DFT results

Task: estimate the PBE+D3(BJ) result for PbZrO₂Br₂ [No. 99].
Answer: electron band mass 1.22 mₑ

Task: estimate the GGA-PBEsol result for Fe3Ge [Pm-3m].
Answer: magnetic moment 1.56 μB per atom
When it is measured, the saturation moment per atom is 1.65 μB (cubic).

Q: What does PET-OMat-S (machine-learned potential) give for FeCoNi [No. 107]?
A: The formation energy is 0.04 eV per atom.

Q: What does GGA-PBE give for a two-dimensional crystal of ScCl₃?
A: The ionization potential is 8.20 eV.

Q: What does PBE+D3(BJ) give for CaCdBr₄ [No. 10]?
A: The a is 6.302 Å, the b-axis lattice constant is 4.097 Å, the c lattice constant is 7.071 Å, the density is 4.294 g/cc, the mean nearest-neighbour distance is 2.823 Å and the conventional-cell β is 90.34 degrees.

Q: What does GGA-PBE give for Ti₂MoNbRu₄ [No. 47]?
A: The DOS near EF (about ±0.2 eV) is 0.883 states/eV per atom, the G_VRH is 90.64 GPa and the Hill Young's modulus EH is 240.9 GPa.

Task: estimate the MACE-MPA-0 (machine-learned potential) result for Pb₂TiSnO₆ [No. 123] (remark: without LO-TO splitting).
Answer: highest optical phonon frequency at Γ 704 cm-1

Task: estimate the EAM (force field) result for CoCu2Ti [P4mm] (remark: doubtful: it relaxed to a cell whose proportions differ from the given one's by over 8%; without LO-TO splitting).
Answer: highest optical phonon frequency at Γ 262 cm-1

Task: estimate the rSCAN result for AlB5N3As3 [Cm] (remark: doubtful: it includes the strain energy of another functional's geometry).
Answer: formation energy -0.19 eV per atom

Task: estimate the PBE+D3(BJ) result for MgCdPI [No. 156] (+1% (0001) biaxial strain, out-of-plane dimension fixed).
Answer: ΔE vs. the undeformed cell 1.942 meV/atom and mean in-plane stress σ∥ (positive = tensile) 0.993 GPa

Q: What does GGA-PBEsol give for GaN?
A: The θD from elastic constants is 615.1 K.
In experiments on it, the Debye temperature is 600 K (wurtzite).

Q: What does GGA-PBE give for Cs₂Pb₂Cl₃I₃ [No. 115] (under an applied pressure of 1.5 GPa)?
A: The relative volume change is -7.282 %.

Q: What does PET-MAD-S 1.6 (machine-learned potential) give for ordered AlSb₀.₂₅As₀.₇₅ [No. 215]?
A: The bulk modulus is 62 GPa.

Q: What does SevenNet-0 (machine-learned potential) give for Hg₃SSeTe [No. 156]?
A: The G_VRH is 8.51 GPa, the Hill Young's modulus EH is 23.79 GPa, the elastic stiffness c11 is 50.84 GPa, the elastic stiffness c12 is 31.64 GPa, the elastic stiffness c13 is 31.31 GPa and the elastic stiffness c33 is 62.30 GPa.

Q: What does GGA-PBE give for Hf₂ZrTiO₈ [No. 25] (remark: doubtful: the differences between the cells may be largely numerical noise or rounding)?
A: The reciprocal of the direction-averaged inverse hole effective mass is 1.227 mₑ.

Q: What does SevenNet-l3i5 (machine-learned potential) give for Ge3SiO8 [Cc]?
A: The total-energy difference E − E(ordered P2/m) is 0.070 meV/atom.

Q: What does GGA-PBEsol give for La₈Se [No. 189]?
A: The DOS near EF (about ±0.2 eV) is 1.422 states/eV per atom.

Q: What does PBE+rVV10L give for full-Heusler LiPd₂Ge?
A: The lowest zone-center optical phonon frequency (negative if imaginary) is 126.0 cm-1.

Q: What does GGA-PBE give for InAlNAs [P3m1] (on the lattice of InGaNAs)?
A: The calculated energy band gap is 0.00 eV.

Q: What does vdW-DF-C09 give for CrSb2 [Pnnm] (on the lattice of NiSb2)?
A: The magnetic moment is 0.89 μB per atom.
As measured, unstrained CrSb2 (I4/mcm) has a saturation moment per atom of 0.4 μB (saturation moment).

Task: estimate the GGA-PBEsol result for GaAl₂P₃ [No. 119].
Answer: bulk modulus 86 GPa

Q: What does GGA-PBE give for Pd₂Ni₂SiGe₃ [No. 6] ((001) biaxial strain, ε = +3.6%)?
A: The a is 5.849 Å, the b-axis lattice constant is 3.595 Å, the c lattice constant is 5.796 Å, the density is 7.851 g/cc, the mean nearest-neighbour distance is 2.407 Å and the shortest Ge–neighbor distance in the first coordination shell is 2.373 Å.

Q: What does GGA-PBEsol give for BaAlBO₃F₂ [No. 190] (ε_[0001] = -1.5%, uniaxial)?
A: The volume per atom is 11.8 Å³/atom.
When unstrained BaAlBO3F2 (P63/m) is measured, the volume is 12.12 Å³/atom (diffraction).

Q: What does GGA-PBE give for Sc₂Se₃ [No. 62]?
A: The volume per atom is 21.4 Å³/atom.

Task: estimate the GGA-PBE result for SrAl2ZrO6 [P4/mmm].
Answer: reciprocal of the direction-averaged inverse hole effective mass 0.785 mₑ

Q: What does Stillinger-Weber (force field) give for ZnTe?
A: The volume per atom is 28.4 Å³/atom.
In experiments on it, the volume is 28.22 Å³/atom (diffraction).

Q: What does PBEsol+D3(BJ) give for Cs2Se5 [P212121] (remark: doubtful: it includes the strain energy of another functional's geometry)?
A: The formation energy is -0.54 eV per atom.

Task: estimate the PET-OMat-S+D3(BJ) (machine-learned potential) result for ScSbS₃ [No. 8] (under an applied pressure of 1 GPa).
Answer: volume per atom 20.2 Å³/atom

Q: What does GGA-PBEsol give for ordered Sr₀.₅Ca₀.₅O [No. 166] (ε_[0001] = -1.2%, uniaxial)?
A: The calculated minimum vertical band gap is 3.516 eV.

Q: What does GGA-PBEsol give for Tl₂TeCl₆ [No. 225] (under an applied pressure of 1 GPa)?
A: The calculated energy band gap is 2.23 eV.

Task: estimate the HSE06@PBE result for Na3SbO3 [I-43m].
Answer: calculated minimum vertical band gap 4.100 eV

Q: What does DFT-LDA give for CdZnBr4 [P2/m] (on the lattice of MgZnBr4)?
A: The calculated energy band gap is 2.60 eV.